Calculated properties

r²SCAN+U predicts that Mn₃SrO₄ (Pmn2₁) has a formation energy from the elements of -2.21 eV per atom. r2SCAN gives LaCu3Mn4O12 (P1) a volume per atom of 10.8 Å3/atom. r2SCAN gives magnesium orthotitanate (Pnma) a shear modulus μ of 58 GPa and a Young modulus of 150 GPa. HSEsol gives SrMg2N2 (P-3m1) a formation energy from the elements of -0.80 eV per atom. PBE gives SnNiMg₂ (F4̄3m) a calculated band gap of 0.00 eV. HSE06 predicts that CuTe₂F (P2₁) has a calculated band gap of 1.19 eV. AFQMC on cohesion (with the RPA's size correction) predicts that strontium hydroxide bromide (C2/m) has an E_coh (AFQMC) of 4.28 eV per atom and a relative correlation contribution to the cohesive energy of 28 %. r²SCAN+U+rVV10 gives Mo₂VTiO₆ (R3) a formation energy from the elements of -2.41 eV per atom. r2SCAN predicts that Ga₇CoNp (P4mm) has a formation energy from the elements of -0.21 eV per atom. r2SCAN predicts that Ag₇NiO₂ (R3̄m) has a crystallographic density D_x of 9.44 g/cc, an E_hull (compound itself excluded from the hull) of 9 meV/atom, an atomization energy per atom of 3.36 eV per atom and a D(E_F) of 0.29 per eV per atom. PBE predicts that Pb₄MgCs₂ (Cmc2₁) has a calculated smallest direct gap of 0.77 eV. PBE0 gives CsTaF6 (P3m1) a net magnetization of 0.00 μ_B/atom. r²SCAN+U predicts that AuFeRb₂F₆ (Fm3̄m) has a maximum atomic magnetic moment μ_max of 4.03 μB, a net magnetization of 0.00 T and an energetic preference for ferromagnetism over the lowest-lying alternative ordering of -20 meV per magnetic atom. PBEsol predicts that Al₃Ti₅Zr (P6̄m2) has a volume per atom of 16.8 Å3/atom. r2SCAN predicts that YbCoH3 (Pm-3m) has a formation energy from the elements of -0.53 eV per atom. r²SCAN+rVV10 predicts that CrMgAs (P4/nmm) has a volume per atom of 17.4 Å3/atom. r²SCAN+U gives FeCdCl₄ (P4̄2c) (remark: the magnetic order is undecided) a maximum atomic magnetic moment μ_max of 3.52 μB, a net magnetization of 0.27 T and an energetic preference for ferromagnetism over the lowest-lying alternative ordering of 0.0 meV per magnetic atom. HSE06+D3 gives CuSbSeBr2 (Pnma) a net magnetization of 0.00 μ_B/atom. r2SCAN gives Li5PCl2 (R-3m) a net magnetization of 0.00 μ_B/atom. r2SCAN gives BiRbS₂ (R3̄m) a calculated band gap of 1.68 eV. In the lab, it shows a band gap of 1.36 eV (300 K, thermal gap). r²SCAN+rVV10 predicts that AuNO3 (I-42m) has a crystallographic density D_x of 5.80 g/cc, an E_hull (compound itself excluded from the hull) of 131 meV/atom and an atomization energy per atom of 3.50 eV per atom. PBE0 gives tetragonal double perovskite WCdSr₂O₆ (I4/m) a calculated smallest direct gap of 5.48 eV and a crystallographic density D_x of 6.92 g/cc. r2SCAN predicts that RuTi₅Sb₃ (P6₃/mcm) has a formation energy from the elements of -0.50 eV per atom. r2SCAN predicts that NaTl2WF6 (Fm-3m) has a crystallographic density D_x of 7.60 g/cc and an atomization energy per atom of 4.17 eV per atom. r²SCAN+rVV10 predicts that AuCuBr₄ (P4₂/m) has a volume per atom of 29.1 Å3/atom. r2SCAN predicts that rubidium lutetium double phosphate (P3̄m1) has a crystallographic density D_x of 4.63 g/cc, an E_hull (compound itself excluded from the hull) of -39 meV/atom and an atomization energy per atom of 5.36 eV per atom. r²SCAN+rVV10 predicts that Pb₃Gd₂Ca₃ (P6₃/mcm) has a crystallographic density D_x of 6.90 g/cc, an E_hull (compound itself excluded from the hull) of 11 meV/atom, an atomization energy per atom of 3.77 eV per atom and a D(E_F) of 0.10 per eV per atom. rev-vdW-DF2 predicts that ScOF (Pmmn) has a net magnetization of 0.00 μ_B/atom. r²SCAN+U gives sodium ditungstate (I4̄m2) a volume per atom of 13.5 Å3/atom. In the lab, Na2W2O7 (Cmce) shows a volume of 14.36 Å³/atom (diffraction). r²SCAN+rVV10 predicts that HfCu₂BaSe₄ (C2/m) has a volume per atom of 23.2 Å3/atom. r²SCAN+rVV10 predicts that VMnI₄ (Imma) has a crystallographic density D_x of 5.23 g/cc and an atomization energy per atom of 3.20 eV per atom. PBE force theorem predicts that L12 Fe₃Ge (transition: Curie) has a Curie-Weiss temperature Θ_CW from force-theorem exchange parameters of 1320 K and a spin-wave bandwidth (magnetic force theorem) of 541 meV.